DFT results

At the DFT (r2SCAN) level, tetragonal Mg7In5 (P4/mmm, #123) shows a shear modulus of elasticity of 20 GPa and an E of 53 GPa.

According to DFT (r2SCAN), the (131) face of orthorhombic Na2ZnSi2O6 (Fdd2, #43) has a surface formation energy of 1.1 J m⁻².

According to hybrid DFT (HSE06), triclinic Na6Zn(SO4)4·2H2O (P-1, #2) has a theoretical smallest direct gap of 7.18 eV.

According to the RPA on formation and cohesion (on r2SCAN's orbitals), TlSr2SbO6 (R-3) has a cohesive energy E_coh from ACFDT-RPA of 4.41 eV/atom and a RPA formation energy of -2.139 eV/atom.

At the r2SCAN+U level, Li3Cr4O8 (R-3m) shows a magnetic moment of 0.0 Bohr magnetons per atom.

At the DFT (r2SCAN) level, orthorhombic As4S (Pmma, #51) shows a bulk elastic modulus of 21 GPa.

At the r2SCAN+D4 level, the (102) face of triclinic P2Br4 (P-1, #2) shows a surface formation energy of 0.1 J m⁻².

At the r2SCAN+U level, Zn2VO4 (Imma) shows a formation energy per atom of -2.0 eV/atom.

According to r2SCAN+rVV10, the (100) face of orthorhombic Cd4Se3S (Pmn2_1, #31) has a surface formation energy of 0.5 J m⁻².

According to DFT (r2SCAN), tetragonal Mg2GeSiN4 (I-42m, #121) has a bulk elastic modulus of 182 GPa.

According to DFT (r2SCAN), anti-Ruddlesden-Popper Sr4Sb2O has a volume per atom of 31 Å^3/atom.

According to r2SCAN+rVV10, Heusler YPd2In has a magnetic moment of 0.0 Bohr magnetons per atom.

According to r2SCAN+U, orthorhombic PrFeO3 has a volume per atom of 12 Å^3/atom. In the lab, it shows a volume of 11.90 Å³/atom (diffraction).

At the r2SCAN+rVV10 level, the (21-30) face of hexagonal RbMgBr3 (P6_3/mmc, #194) shows a surface formation energy of 0.2 J m⁻².

At the r2SCAN+rVV10 level, orthorhombic RbAg2Cl3 (Cmcm, #63) shows a ρ of 4.06 g/cm³, an energy relative to competing phases of 62 meV per atom and a cohesive energy of the solid of 3.00 eV/atom.

According to r2SCAN+rVV10, ZnTiNb2O8 (P2) has a magnetic moment of 0.0 Bohr magnetons per atom.

According to DFT (r2SCAN), tetragonal LaFe9Si4 (I4/mcm, #140) has a bulk elastic modulus of 115 GPa.

According to DFT (r2SCAN), Pu3Co (Cmcm) (no spin) has a formation energy per atom of 0.8 eV/atom.

At the DFT (r2SCAN) level, tetragonal PrMnCoSi2 (I-4m2, #119) shows a formation energy per atom of -0.6 eV/atom.

At the hybrid DFT (HSE06) level, trigonal InGaSeS (P-3m1, #164) shows a formation energy per atom of -0.7 eV/atom.

According to r2SCANh, chalcopyrite-type CuPN2 has a theoretical band gap of 3.0 eV.

According to DFT (r2SCAN), the (011) surface of NiAl3 (Pnma) (no spin) has a surface formation energy of 1.4 J m⁻².

According to DFT (r2SCAN), tetragonal Ti4In2C (I4_1/amd, #141) has a bulk elastic modulus of 129 GPa.

At the anisotropic Eliashberg theory in r2SCAN level, BaNi2P2 (I4/mmm) shows a Tc within anisotropic Migdal-Eliashberg theory at the r2SCAN level of 3.7 K. Experimentally, BaNi2P2 (I4/mmm) has a superconducting temperature of 4 K (122 type, approximate).

At the r2SCAN+U level, monoclinic Li4Al3Cr3Sb2O16 (Cm, #8) shows a formation energy per atom of -2.5 eV/atom.

According to PBEsol+DMFT at 600 K with J = 0.7 eV and a fixed double counting, paramagnetic, hexagonal Nb2MnCo3 (P6_3/mmc, #194) (j: 0.7, double counting: fixed, bands: pbesol, kelvin: 600) has a band gap of the paramagnetic state from DMFT of 0.0 eV, a ratio of the DMFT effective mass to the band mass of 1.70, a DMFT electronic specific heat coefficient per formula unit of 52.8 mJ/(mol K²), a maximum persistent local magnetic moment along one axis in the paramagnetic state (DMFT) of 1.20 μ_B and a largest unscreened (instantaneous) local moment along one axis within DMFT of 2.34 μ_B.

At the DFT (PBEsol) level, hexagonal LiFeAlH6 (P6_3, #173) shows a magnetic moment of 0.0 Bohr magnetons per atom.

At the hybrid DFT (HSE06) level, monoclinic Cd3Ga2Te6 (C2, #5) shows a theoretical band gap of 1.5 eV.

At the DFT (r2SCAN) level, Zr2SnC MAX phase shows a volume per atom of 18 Å^3/atom.

According to DFT (r2SCAN), rhombohedral Ra2Ru2O7 (R-3m, #166) has a volume per atom of 15 Å^3/atom.

According to hybrid DFT (HSE06), trigonal RbTmW2O8 (P-3m1, #164) (remark: 4f levels left out) has a theoretical smallest direct gap of 6.38 eV.

At the DFT (r2SCAN) level, YAlCO (R-3m) shows a bulk elastic modulus of 164 GPa.